First-principles data

ZrPd₃Ge₄ (Pm, #6); MACE-MPA-0 (machine-learned potential) (remark: doubtful: it relaxed to a cell whose proportions differ from the given one's by over 8%); B_0: 108 GPa
PtNiCu₃Al₅ (P4mm, #99); LDA; density of electronic states g(E) within roughly 0.2 eV on either side of the Fermi level: 0.228 states/eV per atom
C₄H₉NO₄Se (Pc, #7); r2SCAN+D3(BJ)-ATM (remark: doubtful); conduction-band effective mass: 2.73 m_0
ilmenite-type MgGeO3 (R-3), R-3 order with 25% unlike pairs; r2SCAN; average volume per atom: 9.7 A^3/atom; vs observed: MgGeO3 (R-3): volume = 9.67 Å³/atom (diffraction)
Pt₅Zn₃ (Cmmm, #65); MACE-MPA-0 (machine-learned potential); average volume per atom: 14.9 A^3/atom
2H-zinc monoselenide, from an initial WZ structure; SevenNet-l3i5 (machine-learned potential); energy per atom referenced to form 1 in space group P63mc: 7.12 meV atom⁻¹
C24H10F24N10Rh2 (P-1), at 0.5 GPa; rVV10 (remark: doubtful); b: 9.135 Å; vs observed: C24H10F24N10Rh2 (P-1): a = 9.359, b = 9.434, c = 10.913 Å (100 K, X-ray diffraction, on the paper's own axes)
Ga3AlN2As2 (Pm), -1% biaxial strain in the (001) plane; HSE06; density of electronic states g(E) within roughly 0.2 eV on either side of the Fermi level: 0.012 states/eV per atom
Hf2IrSi2 (P4/mbm), +1.5% shear strain between [100] and [001]; PET-OMat-S (machine-learned potential); elastic strain energy: 1.252 meV atom⁻¹; shear stress: 1.654 GPa
MgAgAlSe₃ (Cm, #8); r2SCAN; conduction-band effective mass: 0.19 m_0
NbRuCo (P6₃/mmc, #194); SevenNet-l3i5 (machine-learned potential); E_f: -0.18 eV per atom
CuAuSn (R3̄m, #166); PBEsol; density of electronic states g(E) within roughly 0.2 eV on either side of the Fermi level: 0.343 states/eV per atom